DFT results

compound & symmetry & system & functional & remark & result & lab value \\
\hline
LaYLuAlO6 & R3, rhombohedral & - & PBEsol & - & bulk modulus B_0 158 GPa & - \\
KH (potassium hydride) & R3m, rhombohedral & - & TPSS & - & cell volume per atom 22.9 A^3/atom & KH (Fm-3m): volume 23.15 Å³/atom (diffraction) \\
omega-iron & - & - & PET-OMat-S (machine-learned potential) & - & cell volume per atom 10.7 A^3/atom & Fe (Im-3m): volume 11.78 Å³/atom (diffraction) \\
CaMg2H6 & P4/mmm, tetragonal & on the lattice of SrMg2H6 & PBE0 & - & softest optical mode frequency at q = 0 (negative if unstable) 121.4 1/cm & - \\
KBaAs & F-43m & - & r2SCAN-L & - & computed E_g^dir 1.423 eV & - \\
Zr2Nb2CoIrSi4 & C222, orthorhombic & - & PBEsol & without LO-TO splitting & top zone-centre optical mode 522 1/cm & - \\
BaWS4 & I41/amd, tetragonal & - & PET-MAD-S 1.6 (machine-learned potential) & without LO-TO splitting & top zone-centre optical mode 493 1/cm & - \\
SiGeO4 & P1, triclinic & - & PBEsol & - & softest optical mode frequency at q = 0 (negative if unstable) 61.83 1/cm & - \\
La2ScSnN & P4/mmm, tetragonal & - & AM05 & - & cell volume per atom 23.2 A^3/atom & - \\
wurtzite cadmium sulphide & - & +1% uniaxial strain along [0001] & r2SCAN & - & a 4.151 Å; lattice constant c 6.834 Å; density 4.706 g cm⁻³; mean nearest-neighbour distance 2.547 Å; shortest Cd–neighbor distance in the first coordination shell 2.547 Å; longest Cd bond length in the first coordination shell 2.555 Å & unstrained CdS (P63mc): a = 4.136, c = 6.714 Å; unstrained CdS (greenockite, hexagonal, P63mc): density 4.82 g/cm³ \\
Pt4Ni3PdSi4 & I-42m, tetragonal & - & mBEEF & doubtful: it includes the strain energy of another functional's geometry & formation energy per atom -0.64 eV per atom & - \\
CdSbO2F & P21/m, monoclinic & +1% biaxial strain in the (100) plane, other dimensions held & SevenNet-l3i5+D3(BJ) (machine-learned potential) & - & softest optical mode frequency at q = 0 (negative if unstable) -59.46 1/cm & - \\
MoZn2 & R-3m, rhombohedral & on the lattice of MoPd2 & PBEsol & - & density of states N(E) averaged over approximately E_F ± 0.2 eV 0.534 states/eV per atom; mean Fermi speed 5.167 10⁵ m/s; directionally averaged bare plasma frequency 5.345 eV; in-plane Drude plasma frequency 5.814 eV; free-carrier plasma energy in the c direction 4.253 eV; mean ρ_0 × λ over crystal directions 9.948 10⁻¹⁶ Ω m² & - \\
Ba2N2H & C2/c, monoclinic & - & vdW-DF2 & - & density of states N(E) averaged over approximately E_F ± 0.2 eV 0.445 states/eV per atom & - \\
CaTiIr2Ge & I-4m2 & - & r2SCAN & - & density of states N(E) averaged over approximately E_F ± 0.2 eV 0.629 states/eV per atom; directionally averaged bare plasma frequency 3.584 eV; in-plane Drude plasma frequency 3.579 eV; free-carrier plasma energy in the c direction 3.594 eV; mean ρ_0 × λ over crystal directions 14.75 10⁻¹⁶ Ω m²; in-plane ρλ product 14.37 10⁻¹⁶ Ω m² & - \\
GeSi3O8 & Pmmm & - & r2SCAN & - & a 2.724 Å; b-axis lattice constant 5.989 Å; lattice constant c 6.017 Å; density 4.819 g cm⁻³; mean nearest-neighbour distance 1.781 Å & - \\
NbPd2Sn & Fm-3m & - & MACE-MPA-0 (machine-learned potential) & - & cell volume per atom 17.5 A^3/atom & - \\
ScSF & P4/nmm, tetragonal & - & HSE06 & - & a 3.535 Å; lattice constant c 6.566 Å; density 3.886 g cm⁻³; mean nearest-neighbour distance 2.423 Å; average distance between Sc and its 4 nearest neighbours 2.306 Å & - \\
Ca3Al2As4 & C2/c, monoclinic & -1.2% biaxial strain in the (010) plane & PBEsol & - & computed E_g^dir 0.921 eV & - \\
CaSc2SnO6 & R3, rhombohedral & - & r2SCAN & - & elastic stiffness constant C13 101.9 GPa; elastic stiffness constant C33 228.1 GPa; elastic stiffness constant C44 75.06 GPa; Poisson's ratio from the Hill-averaged bulk and shear moduli 0.301; speed of sound (longitudinal, polycrystalline) 7.559 km/s; S-wave velocity of the polycrystalline material 4.030 km/s & - \\
Co2HfSi2 & I4/mmm, tetragonal & +1.2% shear strain between [100] and [001] & LDA (VWN) & - & density of states N(E) averaged over approximately E_F ± 0.2 eV 0.523 states/eV per atom & - \\
high-temperature hexagonal barium aluminate & - & -0.75% uniaxial strain along [1-100] & r2SCAN & without LO-TO splitting & top zone-centre optical mode 969 1/cm & - \\
AlBP2 & P3m1, trigonal & -2% uniaxial strain along [11-20] & PBEsol+D3(BJ) & - & strain energy 3.956 meV per atom; uniaxial stress (tension positive) -3.895 GPa & - \\
W2B (ditungsten boride) & I4/mcm, tetragonal & +4.5% uniaxial strain along [100] & PET-OMAD-S (machine-learned potential) & - & cell volume per atom 12.4 A^3/atom & unstrained W2B (I4/mcm): volume 12.26 Å³/atom (diffraction) \\